compound  space group  system  functional  remark  result  experiment
SnSiO3  No. 13  -  DFT-r2SCAN  -  cell volume per atom 14.9 Å^3/atom  -
Pt2Ni3  No. 139  -  DFT-PBEsol  -  elastic constant C13 201.9 GPa; elastic constant C33 293.2 GPa; elastic constant C44 143.1 GPa; maximum site-projected spin moment 0.705 μ_B; Poisson's ratio from the Hill-averaged bulk and shear moduli 0.315; longitudinal wave speed c_L in a polycrystal 5.042 km s⁻¹  -
Ba3MgTa2Se9  No. 164  -  WC  -  calculated E_gap 0.00 eV  -
BaSrPCl  No. 160  -  DFT-PBEsol  doubtful  low-frequency dielectric constant 15.1  -
Sb2O3  No. 11  -  PET-OMat-S+D3(BJ) (machine-learned potential)  -  cell volume per atom 17.3 Å^3/atom  Sb2O3 (Fd-3m): volume = 17.10 Å³/atom (diffraction)
BaBiAsO6  No. 149  -  DFT-HSE06  -  cell volume per atom 15.4 Å^3/atom  -
Co4CuNiAl2  No. 65  -  rMS-RPBEl  -  DOS within ~0.2 eV of E_F 0.475 states/eV per atom; spin polarisation in the vicinity of the Fermi level -37.98 %; maximum site-projected spin moment 1.396 μ_B  -
TiReS3Se  No. 160  -  r²SCAN+rVV10  -  heat of formation -0.89 eV per atom  -
GeSb  No. 160  with the lattice vectors of SiSb  rVV10  -  bulk modulus 39 GPa  -
Si-III  -  +1.2% strain applied along the [001] axis  modified Tersoff (force field)  -  cell volume per atom 18.1 Å^3/atom  unstrained Si (Ia-3): volume = 18.26 Å³/atom (diffraction)
Sr3PbSn2O9  No. 164  at a pressure of 4 GPa  DFT-PBEsol  -  cell volume per atom 13.6 Å^3/atom  -
C12H10P2Te2  No. 1  -  HSE06+D3(BJ)  -  calculated direct gap E_g,dir 1.611 eV  -
Ga2STe2  No. 44  -  DFT-HSE06  -  cell length a 4.139 Å; unit-cell parameter b 12.00 Å; c lattice constant 5.915 Å; D_calc 4.824 g cm⁻³; mean distance to the closest neighbouring atom 2.394 Å  -
RuNiCoGa  No. 216  -  HISS  -  cell volume per atom 12.5 Å^3/atom  -
Zr2TaTe6  No. 12  [100], [010] shear strain component = +4.5%  r²SCAN+D3(BJ)  -  mean distance to the closest neighbouring atom 2.837 Å; shortest center-to-vertex distance in the Zr coordination polyhedron 2.865 Å; longest Zr–X distance (X = first-shell neighbor) 2.899 Å  -
NiCu2Mn2O6  R3  -  DFT-PBEsol  -  total magnetic moment per atom 0.18 μB per atom  -
Rh7Au  No. 225  -  DFT (LDA)  -  Poisson's ratio from the Hill-averaged bulk and shear moduli 0.297; longitudinal wave speed c_L in a polycrystal 5.909 km s⁻¹; polycrystalline transverse sound velocity 3.176 km s⁻¹; Debye temperature from elastic wave velocities 441.3 K  -
TiNiAgAl  No. 216  -  DFT-PBEsol  -  heat of formation -0.22 eV per atom  -
Y3Sc2SiTe5  No. 12  biaxially strained by -0.8% in the (010) plane  DFT-r2SCAN  -  cell volume per atom 29.3 Å^3/atom  -
Rn  Fm-3m  started as fcc  DFT (LDA)  -  bulk modulus 7 GPa  -
W3MoS8  No. 44  at a pressure of 4 GPa  DFT-HSE06  -  calculated E_gap 1.27 eV  Mo0.25W0.75S2 (alloy, P63/mmc): band gap = 2.27 eV (1 layer, 300 K, scanning tunnelling spectroscopy)
α-PbO2-type GeO2  No. 60  biaxially strained by -2% in the (010) plane  DFT-PBEsol  -  strain energy 11.05 meV per atom; avg. in-plane stress (+ = tension) -9.349 GPa  -
DyCuPb  F-43m  -  MACE-MPA-0 (machine-learned potential)  -  Hill shear modulus 40.70 GPa; polycrystalline Young's modulus (Hill) 102.9 GPa; elastic constant C11 130.2 GPa; elastic constant C12 43.60 GPa; elastic constant C44 39.06 GPa; Poisson's ratio from the Hill-averaged bulk and shear moduli 0.263  -
Ti2PtCuAl2  P-6m2  -  DFT-r2SCAN  -  DOS within ~0.2 eV of E_F 0.804 states/eV per atom  -
C4H16Cl4FeN2  No. 14  at a pressure of 2 GPa  DFT (LDA)  -  total magnetic moment per atom 0.15 μB per atom  -
MnCo3Pt2Ni2  No. 115  -  DFT (LDA)  without LO-TO splitting  highest optical phonon frequency at Γ 261 cm^-1  -
Pd3FePt4  No. 123  with the lattice vectors of Mn3FePt4  PET-OMat-S (machine-learned potential)  -  Hill shear modulus 56.39 GPa; polycrystalline Young's modulus (Hill) 145.4 GPa; elastic constant C11 154.8 GPa; elastic constant C12 61.89 GPa; elastic constant C13 122.6 GPa; elastic constant C33 198.4 GPa  -
La8Pd2Ag  No. 12  -  PET-MAD-S 1.6 (machine-learned potential)  -  Hill shear modulus 10.35 GPa; polycrystalline Young's modulus (Hill) 27.86 GPa; Poisson's ratio from the Hill-averaged bulk and shear moduli 0.346; longitudinal wave speed c_L in a polycrystal 2.490 km s⁻¹; polycrystalline transverse sound velocity 1.209 km s⁻¹; Debye temperature from elastic wave velocities 129.4 K  -
As2Se3  No. 12  at a pressure of 4.5 GPa  r²SCAN+D3(BJ)  -  calculated direct gap E_g,dir 0.706 eV  As2Se3 (phase not stated) at ambient pressure: smallest direct gap = 2.0 eV (single crystal, 300 K, optical absorption)
Sr2RuFeSe6  C2/m  -  DFT-PBEsol  not the ground state  D_calc 6.075 g cm⁻³; mean distance to the closest neighbouring atom 2.599 Å; cell length a 12.20 Å; unit-cell parameter b 5.917 Å; c lattice constant 7.780 Å; β (conventional cell) 128.3 °  -
Al2TeS  No. 123  with the lattice vectors of Hg2TeS  DFT-PBEsol  -  DOS within ~0.2 eV of E_F 0.373 states/eV per atom; average electron speed at the Fermi level 8.268 10⁵ m/s  -
HgS  No. 160  -  DFT-HSE06  -  calculated E_gap 0.44 eV  HgS (α (cinnabar, hexagonal), P3121): band gap = 2.0 eV